First-principles data

r2SCAN gives FePd4 (I4/m) a saturation magnetization of 0.74 T and a spin polarization P at the Fermi energy of -75 %.
r2SCAN gives Pa(BH4)3 (#226) a saturation magnetization of 0.12 T.
r2SCAN predicts that Ni5Zn (#12) has a saturation magnetization of 0.51 T and a spin polarization P at the Fermi energy of -64 %.
r2SCAN+rVV10 predicts that KTlPu2Cl8 (#10) has a saturation magnetization of 0.35 T.
r2SCAN gives EuMg2As2 (#164) a saturation magnetization of 0.67 T and a spin polarization P at the Fermi energy of 100 %.
r2SCAN predicts that CePtGe (#59) has a saturation magnetization of 0.085 T and a spin polarization P at the Fermi energy of 43 %.
r2SCAN+U predicts that MgV2O2F6 (#1) has a saturation magnetization of 0.15 T.
r2SCAN+U predicts that double perovskite Ca2FeOsO6 (#14) has a saturation magnetization of 0.20 T.
r2SCAN+U predicts that RbWO(P2O7) (#14) has a saturation magnetization of 0.065 T.
r2SCAN predicts that Ba3Au2 (#148) has a saturation magnetization of 0.010 T and a spin polarization P at the Fermi energy of 10 %.
r2SCAN predicts that Co3Ni4Rh (#12) has a saturation magnetization of 1.24 T and a spin polarization P at the Fermi energy of -69 %.
r2SCAN gives Ra2EuSbO6 (#225) a saturation magnetization of 0.44 T.
r2SCAN+U gives Cu3Mn(PO4)4 (#6) a saturation magnetization of 0.15 T and a spin polarization P at the Fermi energy of 58 %.
r2SCAN+U gives Lu2V2O7 (#1) a saturation magnetization of 0.15 T. In the lab, Lu2V2O7 (Fd-3m) shows a net moment of 0.176 μB/atom (at 5 K, by magnetisation measurements, on a polycrystal).
r2SCAN predicts that FeCo6Ni (Amm2) has a saturation magnetization of 1.90 T and a spin polarization P at the Fermi energy of -69 %.
r2SCAN gives Rb2Cu2CrS4 (#132) a saturation magnetization of 0.11 T.